DFT results

C₄H₅NO₄S (P-1) | rVV10 | volume per atom 10 Å³ per atom [measured: volume = 10.29 Å³/atom (150 K, diffraction)]
Cu₂CdSnTe₄ (Pmm2) | DFT (r2SCAN) | D(E) averaged from about 0.2 eV below to about 0.2 eV above E_F 0.069 states/eV per atom
Cs₂Rb₂HgSb₂ (R-3m), biaxially strained by -2% in the (0001) plane | hybrid DFT (HSE06) | ε_⊥ (normal to the (0001) plane) 0.888 %
YScAu₂Ge₂ (P3m1) | rev-vdW-DF2 (remark: doubtful: the average over energy may be far from the value at the Fermi level itself, and can even change the other way) | D(E) averaged from about 0.2 eV below to about 0.2 eV above E_F 0.293 states/eV per atom
PdCu₂ (C2/m), pressure: 16 GPa | hybrid DFT (HSE06) | D(E) averaged from about 0.2 eV below to about 0.2 eV above E_F 0.243 states/eV per atom
C₁₀HgMn₂O₁₀ (P-1) | r2SCAN+rVV10 (remark: without LO-TO splitting) | maximum zone-center phonon frequency (no LO-TO splitting) 2130 cm⁻¹
Pt₅InGe (P4/mmm) | r2SCAN+SOC | D(E) averaged from about 0.2 eV below to about 0.2 eV above E_F 0.452 states/eV per atom
Mg₂CuAlS₄ (I-42m) | DFT (PBEsol) | Debye temperature Θ_D from the average sound velocity 359.2 K
HP1-SiS₂, +2.4% [010]/[100] shear strain | evGW0@r2SCAN | calculated E_g^dir 5.403 eV
Ru5Si3 (Cmmm), on the lattice of Co5Si3 | DFT (r2SCAN) | average nearest-neighbour interatomic distance 2.344 Å | mean first-shell distance ⟨R⟩ for the Ru site 2.468 Å
NbNi₆Si (P4/mmm) | MS0 | calculated electronic band gap 0.0 eV
BaAlBr6 (Fm-3m) | r2SCAN-L | volume per atom 45 Å³ per atom